DFT results

r2SCAN predicts that tetragonal Ag2BeSe4Ti (I-4) (pressure: 2 GPa) has a change in volume of -3.024 %.

PET-OMAD-S (machine-learned potential) gives orthorhombic Al3AsGaP3 (Pmm2) a formation energy of -0.49 eV/atom.

PBEsol predicts that trigonal CN2Ta6 (P-31m) has a lowest optical phonon at the zone centre (negative if imaginary) of 122.8 cm⁻¹, a resistivity from phonons at 300 K (in the basal plane) of 31.06 μΩ cm, a resistivity from phonons at 300 K (along c) of 18.44 μΩ cm, an electron-phonon coupling constant λ of 0.339 and an electrons' mean free path at 300 K of 7.009 nm.

SCAN0 predicts that 3R-CuLaO2 has a volume of 17.8 Å³/atom. As measured, CuLaO2 (R-3m) has a volume of 18.10 Å³/atom (diffraction).

HSE06+D3 predicts that hexagonal Br2FY (P6_3/mmc) (remark: without LO-TO splitting) has a highest zone-center phonon of 343 cm-1.

BEEF-vdW gives orthorhombic Bi2Se3 (Pnma) a volume of 31.3 Å³/atom. Experimentally, it has a volume of 28.11 Å³/atom (diffraction).

r2SCAN predicts that ZnCd2Se3 (P3m1) (remark: without LO-TO splitting) has a highest zone-center phonon of 231 cm-1.

LDA gives trigonal FeHfSb2 (P-3m1) a density of states within about 0.4 eV of the Fermi level of 0.668 states/eV per atom.

HSE06 predicts that tetragonal AuCaSnZn2 (I4mm) has a lowest optical phonon at the zone centre (negative if imaginary) of 55.26 cm⁻¹.

r2SCAN gives cubic OSc3Sn (Pm-3m) (remark: without LO-TO splitting) a highest zone-center phonon of 439 cm-1.

PET-OMAD-S+D3(BJ) (machine-learned potential) predicts that Sr2GeO4 (P21/m) (at 6 GPa) has a volume of 13.7 Å³/atom.

PET-OMat-S (machine-learned potential) gives t-HfO2 (-1% axial strain in the [110] direction) a volume of 11.2 Å³/atom. When unstrained HfO2 (P21/c) is measured, the volume is 11.53 Å³/atom (diffraction).